Simulation summary

| Compound | Symmetry | Case | measured | Theory | Remark | Result |
|---|---|---|---|---|---|---|
| Pb2HfZrO6 | R3m, rhombohedral | +2.4% biaxial strain in (11-20), no Poisson relaxation | - | PBE | - | mean electron effective mass 0.40 m_e |
| Zn4Se3Te | Cm, monoclinic | - | - | PET-OMAD-S (machine-learned potential) | - | shear modulus (Hill average) 26.11 GPa; Young's modulus (Hill average) 68.12 GPa |
| InCoO3 | P63/mmc | - | - | PW91 | - | net magnetic moment 0.3 μB/atom |
| B2NP | R3m, rhombohedral | - | - | LDA | - | theoretical band gap 0.3 eV |
| Ga3AlN2Sb2 | Pmm2, orthorhombic | - | - | PBE+D3(BJ) | - | density of states within about 0.2 eV of the Fermi level 0.317 states/eV per atom |
| Pb4As | I4/mmm, tetragonal | - | - | PBE+rVV10L | - | volume 29 Å³/atom |
| In3P2As | I-4m2 | - | - | HSE06 | - | theoretical band gap 0.8 eV |
| In3Ga2AlN6 | P3m1, trigonal | - | - | PET-OMAD-S (machine-learned potential) | - | volume 13 Å³/atom |
| LaYAl2O6 | R32, rhombohedral | +2.4% biaxial strain in (0001), no Poisson relaxation | - | PBE0@PBE | - | theoretical smallest direct gap 7.508 eV |
| Zr11VO24 | Pmm2 | +2% biaxial strain in the (001) plane | - | PBE | - | net magnetic moment 0.0 μB/atom |
| TiN | F-43m | - | TiN (Fm-3m): volume 9.49 Å³/atom (diffraction) | revPBE | - | volume 12 Å³/atom |
| CaF2-type cobalt disilicide | - | - | volume 12.87 Å³/atom (diffraction) | PET-MAD-S 1.6 (machine-learned potential) | - | volume 12 Å³/atom |
| TaMoS3Se | P3m1, trigonal | - | - | PET-OMat-S (machine-learned potential) | doubtful: it includes the strain energy of another functional's geometry | formation energy -0.9 eV/atom |
| Ag3Sb | P-6m2, hexagonal | -1% (0001) biaxial strain | unstrained Ag3Sb (Pmm2): volume 18.93 Å³/atom (diffraction) | PET-MAD-S 1.6 (machine-learned potential) | - | volume 20 Å³/atom |
| SrCu2O3 | Cmmm, orthorhombic | - | - | LDA | - | density of states within about 0.2 eV of the Fermi level 0.310 states/eV per atom |
| InY2AlN4 | P-4m2, tetragonal | +1% strain along [100], no Poisson relaxation | - | HSE06@PBE | - | theoretical band gap 1.2 eV |
| Pb3HfTi2O9 | P4mm, tetragonal | - | - | SevenNet-l3i5 (machine-learned potential) | - | shear modulus (Hill average) 25.58 GPa; Young's modulus (Hill average) 66.71 GPa; elastic constant C11 194.0 GPa; elastic constant C12 85.79 GPa; elastic constant C13 60.59 GPa; elastic constant C33 33.98 GPa |
| Pb2BiPS6 | C2/m, monoclinic | lattice fixed to that of Pb2BiSbS6 | - | PBE | - | mean distance to the nearest neighbour 2.527 Å; mean distance from the P site to its 6 nearest neighbours 2.364 Å |
| Zr3TiO8 | Amm2 | -1.5% uniaxial strain along [100] | - | optB88-vdW | - | theoretical band gap 2.7 eV |
| In3GaS6 | R3, rhombohedral | [11-20] axis strained uniaxially by +0.75% | - | PBE | - | energy relative to the unstrained cell 0.261 meV/atom; uniaxial stress, positive in tension 0.543 GPa |
| copper cobalt tin selenide | Fmm2, orthorhombic | +3% strain along [001], no Poisson relaxation | - | MACE-MPA-0 (machine-learned potential) | - | energy relative to the unstrained cell 4.374 meV/atom; uniaxial stress, positive in tension 2.013 GPa |
| gallium nitride | - | - | volume 11.52 Å³/atom (diffraction) | TPSS | - | volume 12 Å³/atom |
| FeCo2Ni | P-6m2 | - | - | WC | - | net magnetic moment 1.6 μB/atom |
| silver tantalate | R-3c, rhombohedral | - | - | PBE | - | mean electronic relative permittivity 6.653; long-wavelength refractive index (mean over directions) 2.579 |